Calculated properties

We ran DFT-PBEsol on the CaMgYZn(110) surface [P4mm] (12.6-Å-thick slab) and found that its surface energy is 0.9 J/m2.
We ran DFT-r2SCAN on Ge(Ta) in rhombohedral Ba₂BiO₆Ta (1-in-4 replacement) and found that its substitution energy is 6.5 eV.
We ran DFT-HSE06 on P(Sb) (site 3 of 4) in Al₄AsGaSb₄ [R3m] (1-in-28 replacement) and found that its theoretical widest gap near the Fermi level is 0.530 eV and its theoretical gap between filled and empty levels is 0.530 eV.
We ran DFT-HSE06 on Mg₅O₇Zn₂ [Immm] and found that its theoretical widest gap near the Fermi level is 4.852 eV and its theoretical gap between filled and empty levels is 4.852 eV.
When the (11-20) surface of Zr2TiN [P63/mmc] (7.9 Å film) is calculated with DFT-r2SCAN, the mean distance to the nearest neighbour is 2.332 Å, the distance between the film's outermost nuclei is 6.421 Å and the shortest distance between two atoms is 2.091 Å.
We ran DFT-r2SCAN on AsIn₄P₂Sb [Cm] and found that its lattice constant a is 28.33 Å, its lattice constant b is 4.324 Å and its lattice constant c is 7.499 Å.
We ran DFT-PBEsol on Sr2Mg2Ag3AuZn2 [C2] and found that its volume is 22 Å³/atom.
When 2H-niobium disulfide is calculated with MS-B86bl (remark: doubtful: the cells may differ in a second way, such as a distortion that only some of them made, so their differences needn't come from the stated change), the density of states within about 0.4 eV of the Fermi level is 0.696 states/eV per atom.
We ran DFT-r2SCAN on CdHgZn2Te4 [I-4] and found that its volume is 32 Å³/atom.
We ran DFT-r2SCAN on α-CTa₂ and found that its lattice constant a is 3.113 Å and its lattice constant c is 4.947 Å. Measurements on it find a = 3.104, c = 4.939 Å (anti-CdI2 type, neutron powder diffraction).
We ran HSE03 on the (101) surface of TiV3 [P4/nmm] (8.7 Å film) and found that its density of states within about 0.2 eV of the Fermi level is 0.970 states/eV per atom.
We ran rev-vdW-DF2 on indium monotelluride [C2/m] and found that its bulk modulus is 21 GPa. Experiment gives InTe (I4/mcm) a bulk modulus of 28.7 GPa (high-pressure diffraction).